Computed values

HSE03 run on Hf2 O8 Si1 Ti1 (space group I-4m2, No. 119), uniaxially strained by +2.4% along [110], zero transverse strain finished: computed Eg^dir = 5.214 eV
DFT (LDA) run on HfO2 (hafnium(IV) oxide) (space group P42/nmc, No. 137) finished: computed Eg^dir = 4.569 eV [measured: HfO2 (phase not stated): smallest direct gap = 5.9 eV]
GLLB-SC run on WSe2 (tungsten(IV) selenide), 2D sheet finished: computed Eg^dir = 2.276 eV
DFT-HSE06 run on As1 Ca1 Li1 (space group P-62m, No. 189) finished: computed Eg^dir = 1.992 eV
DFT-HSE06 run on zinc-blende indium monoarsenide, -3% biaxial strain in (001), no Poisson relaxation finished: computed Eg^dir = 0.751 eV [measured: unstrained InAs (cubic, F-43m): band gap = 0.36 eV (300 K)]
PW91 run on fluorite-type strontium difluoride finished: computed Eg^dir = 7.181 eV
PBE0@PBE run on Ag1 Li5 O2 S1 (space group P4/mmm, No. 123), -0.75% uniaxial deformation along [100] finished: computed Eg^dir = 4.289 eV
HSE06@PBE run on hexagonal diamond Si (space group P63/mmc) finished: computed Eg^dir = 1.626 eV [measured: Si (phase not stated): smallest direct gap = 3.4 eV (4 K)]
GW (G₀W₀@PBEsol) run on Al1 F6 Li1 Mg1 (space group P312, No. 149) finished: computed Eg^dir = 12.25 eV
PBE0 run on GaScN2 (space group P-6m2) finished: computed Eg^dir = 2.285 eV
DFT-r2SCAN run on Mo1 O6 W1 (space group Pm, No. 6), +3% biaxial strain in (001), no Poisson relaxation finished: computed Eg^dir = 2.935 eV
TASK run on Mg2 O1 S1 (space group P4/mmm, No. 123), -0.5% (001) biaxial strain finished: computed Eg^dir = 5.780 eV
B3LYP run on Al1 Ga2 P2 Sb1 (space group P3m1, No. 156) finished: computed Eg^dir = 0.700 eV
DFT-PBE run on InAl3P2As2 (space group Pm), +2.4% biaxial strain in the (001) plane, other dimensions held finished: computed Eg^dir = 1.037 eV
PBEsol+D3(BJ) run on As1 Bi5 Se4 Te5 (space group P3m1, No. 156) finished: computed Eg^dir = 0.150 eV
DFT-PBE run on Al1 In1 N4 Sc2 (space group Pmm2, No. 25) finished: computed Eg^dir = 1.469 eV
DFT-HSE06 run on HgS (space group P3221) finished: computed Eg^dir = 2.830 eV [measured: band gap = 2.0 eV (α (cinnabar, hexagonal))]
DFT-PBEsol run on LuAl2GaO6 (space group R3), on the lattice of ScAl2GaO6 finished: computed Eg^dir = 4.420 eV
DFT-PBEsol run on InGa3Al2As6 (space group P3m1) finished: computed Eg^dir = 0.184 eV
HSE06@PBE run on Al1 Ga1 Lu2 O6 (space group Cm, No. 8) finished: computed Eg^dir = 5.627 eV
HSEsol run on orthorhombic caustic soda finished: computed Eg^dir = 4.408 eV
vdW-DF2 run on 4H-carborundum finished: computed Eg^dir = 3.823 eV [measured: SiC (3C, F-43m): smallest direct gap = 6.0 eV (298 K)]
DFT-HSE06 run on Li3TaO4 (space group Pmn21), -0.5% uniaxial strain along [001] finished: computed Eg^dir = 7.257 eV [measured: unstrained Li3TaO4 (alloy, Fm-3m): smallest direct gap = 4.95 eV (diffuse reflectance)]
rev-vdW-DF2 run on AsI3 (arsenous iodide) (space group R-3, No. 148), at 0.5 GPa finished: computed Eg^dir = 1.908 eV
PBE0 run on Ge1 Si2 (space group P-3m1, No. 164), +2.4% (0001) biaxial strain finished: computed Eg^dir = 2.028 eV
DFT-PBE run on Li2 Nb1 O6 V1 (space group R-3, No. 148) finished: computed Eg^dir = 1.368 eV
PBEsol+SOC run on CdZnSSe (space group Pmm2), -0.8% uniaxial strain along [001] finished: computed Eg^dir = 0.722 eV [measured: Cd0.5Zn0.5S0.5Se0.5 (wurtzite, P63mc): band gap = 2.43 eV (film, 300 K, optical transmission)]
DFT-PBEsol run on rhombohedral bismuth iron oxide, +1.5% (0001) biaxial strain finished: computed Eg^dir = 0.865 eV
WC run on MgSnN2 (space group R-3m) finished: computed Eg^dir = 1.751 eV [measured: MgSnN2 (alloy, Fm-3m): band gap = 2.3 eV]
DFT-HSE06 run on Ni2 P2 S3 Se3 (space group R3, No. 146) finished: computed Eg^dir = 2.614 eV, maximum local spin moment = 1.469 μ_B
DFT (LDA) run on wurtzite GaN (space group P63mc) finished: computed Eg^dir = 2.198 eV [measured: band gap = 3.44 eV (hexagonal, 298 K)]
PBEsol+U run on Mo2 O11 Sb1 Ta1 (space group R3m, No. 160) finished: computed Eg^dir = 2.945 eV